Calculated properties

Formula	Space group	System	Functional	Remark	Result	measured
bcc K	-	P = 3 GPa	PBE+D3(BJ)	-	volume 48 Å³ per atom	K (Im-3m) at ambient pressure: volume = 71.77 Å³/atom (66 K, diffraction)
A15 V3Sb	Pm-3n	-	DFT (PBEsol)	-	arithmetic mean of the Voigt and Reuss shear moduli 88.28 GPa; Young's modulus (Voigt–Reuss–Hill average) 229.5 GPa; single-crystal elastic constant C11 342.5 GPa; single-crystal elastic constant C12 115.4 GPa; single-crystal elastic constant C44 74.55 GPa; polycrystalline Poisson's ratio ν (Hill average) 0.300	-
tetragonal Sc3AlN4	I4/mmm	-	DFT (PBEsol)	-	lattice constant a 4.410 Å; cell length c 8.705 Å; mass density 4.274 g/cc; average distance from each atom to its closest neighbor 2.147 Å	-
rhombohedral CdZrO3	R-3	-	DFT (PBEsol)	-	mass density 6.337 g/cc; average distance from each atom to its closest neighbor 2.085 Å; lattice constant a 5.545 Å; cell length c 14.86 Å; average nearest-neighbor distance at the 6-coordinate Zr site 2.109 Å	-
PbSb2O6	P-31m	+2% biaxial strain in the (0001) plane	HSE06@PBE	-	calculated bandgap energy 2.8 eV	unstrained PbSb2O6 (P-31m): band gap = 3.54 eV (powder, UV-vis diffuse reflectance)
full-Heusler TiNi2Sn	-	-	PET-OMAD-S (machine-learned potential)	-	B_0 160 GPa	-
KO3Br	R3m	-	DFT-LDA	-	volume 15 Å³ per atom	volume = 16.95 Å³/atom (diffraction)
MgGeN2	R3m	-2.4% biaxial strain in the (0001) plane	DFT (PBE)	-	calculated minimum direct energy gap 0.237 eV	MgGeN2 (Pna21): band gap = 4.28 eV (film, optical transmittance)
AuAl2	Fm-3m	on the lattice of PtAl2	PET-OMAD-S (machine-learned potential)	-	arithmetic mean of the Voigt and Reuss shear moduli 40.13 GPa; Young's modulus (Voigt–Reuss–Hill average) 109.6 GPa; single-crystal elastic constant C11 171.9 GPa; single-crystal elastic constant C12 118.7 GPa; single-crystal elastic constant C44 52.84 GPa; polycrystalline Poisson's ratio ν (Hill average) 0.366	-
cubic C	Fd-3m	-	DFT (PBEsol)	-	average lattice thermal conductivity at 300 K 2369 W m-1 K-1; isotopically pure lattice thermal conductivity κ_pure at 300 K, averaged over x, y and z 3256 W m-1 K-1	thermal conductivity = 2200 W/(m K) (300 K)
Hg4TeSe3	P-43m	-	Stillinger-Weber (force field)	-	aggregate shear-wave velocity V_S 1.455 km/s; θ_D from the mean sound velocity 157.5 K	-
niccolite (NiAs)	-	P = 10 GPa	PET-MAD-S 1.6 (machine-learned potential)	-	volume 13 Å³ per atom	NiAs (P63/mmc) at ambient pressure: volume = 14.07 Å³/atom (diffraction)
tetragonal Al2AsSb	P-4m2	(001) in-plane biaxial strain of -0.75%	r2SCAN meta-GGA	-	direction-averaged hole mass m_h (harmonic mean) 0.223 m_0; strain-induced change in total energy 0.972 meV atom⁻¹; average of the two in-plane principal stresses (tension taken as positive) -0.784 GPa	-
rhombohedral SnCdSe2	R-3m	-	PET-OMAD-S (machine-learned potential)	-	single-crystal elastic constant C44 29.07 GPa; polycrystalline Poisson's ratio ν (Hill average) 0.330; polycrystalline longitudinal elastic wave velocity v_l 3.677 km/s; aggregate shear-wave velocity V_S 1.851 km/s; θ_D from the mean sound velocity 213.3 K	-
tetragonal InGa2AlP4	P-4m2	-	PBE+D3	-	direction-averaged hole mass m_h (harmonic mean) 0.224 m_0	-
cubic CuAg3I4	P-43m	-	HSE06 hybrid DFT	doubtful: it includes the strain energy of another functional's geometry	mixing enthalpy with respect to F-43m CuI and F-43m AgI 4.114 meV atom⁻¹	-